Computed values

Crystal, Symmetry, System, Method, Remark, Result, observed
PdPtSn₈, "C222, No. 21", [100] axis strained uniaxially by -1.5%, LAK, -, "density of states within about 0.2 eV of the Fermi level 0.352 states/eV per atom; energy relative to the unstrained cell 1.540 meV/atom; uniaxial stress, positive in tension -0.676 GPa", -
CrSn₉O₂₀, "C2/m, No. 12", -, PBE+U, -, volume 12.3 Å³ per atom, -
AlSi₂TaO₈, "I4̄m2, No. 119", -, PBE, -, formation energy -2.64 eV per atom, -
Mg2Cd3HgTe6, Cm, -, MACE-MPA-0 (machine-learned potential), -, volume 36.2 Å³ per atom, -
ordered YIn₀.₅Ga₀.₅S₃, "P6̄m2, No. 187", -, mBJ, -, computed band gap 1.41 eV, -
Zn₃Hg₃Se₂Te₄, "P3m1, No. 156", -, PBEsol, doubtful, shear modulus (Hill average) 14.77 GPa; Young's modulus (Hill average) 40.11 GPa; elastic constant C11 65.02 GPa; elastic constant C12 38.78 GPa; elastic constant C13 32.74 GPa; elastic constant C33 87.76 GPa, -
monoclinic RhBi₂, -, "+3% (001) biaxial strain, out-of-plane dimension fixed", r2SCAN, -, mean distance to the nearest neighbour 2.756 Å; shortest distance from Rh to its first shell of neighbours 2.725 Å; longest distance from Rh to its first shell of neighbours 2.856 Å, -
AgCo, "P6̄m2, No. 187", -, PBEsol, -, density 10.06 g/cm³; mean distance to the nearest neighbour 2.665 Å; lattice constant a 2.665 Å; lattice constant c 4.475 Å; mean distance from the Co site to its 12 nearest neighbours 2.690 Å, -
Ga₂AlP₃, "P3m1, No. 156", [11̄00] axis strained uniaxially by -2.4%, GW (G₀W₀@PBE), -, computed smallest direct gap 2.763 eV, -
Ba3SiSe, Pm-3m, -, PBE, doubtful, shear modulus (Hill average) 10.76 GPa; Young's modulus (Hill average) 27.74 GPa; elastic constant C11 63.27 GPa; elastic constant C12 1.23 GPa; elastic constant C44 4.29 GPa; Poisson's ratio (Hill average) 0.289, -
ordered Sc₀.₅In₀.₅N, "R3̄m, No. 166", -, PBE, -, lowest optical phonon at the zone centre (negative if imaginary) 123.8 cm⁻¹; mean electronic relative permittivity 9.254, -
half-Heusler MgAuSn, -, -, PBEsol, -, formation energy -0.48 eV per atom, -
tungsten(VI) oxide (WO₃), "Pm3̄m, No. 221", [001] axis strained uniaxially by -1.5%, SevenNet-l3i5 (machine-learned potential), without LO-TO splitting, highest zone-center phonon frequency 657 cm⁻¹, -
In₆N₅P, "Cm, No. 8", -, PBE, -, computed band gap 0.00 eV, -
Ga₂NP, "P3̄m1, No. 164", at 3 gigapascals, rev-vdW-DF2, -, density of states within about 0.2 eV of the Fermi level 0.253 states/eV per atom, -
beta-silicon nitride, "P6₃/m, No. 176", at 4 gigapascals, WC, -, volume 10.4 Å³ per atom, "Si3N4 (P63/m) at ambient pressure: volume = 10.39 Å³/atom (150 K, diffraction)"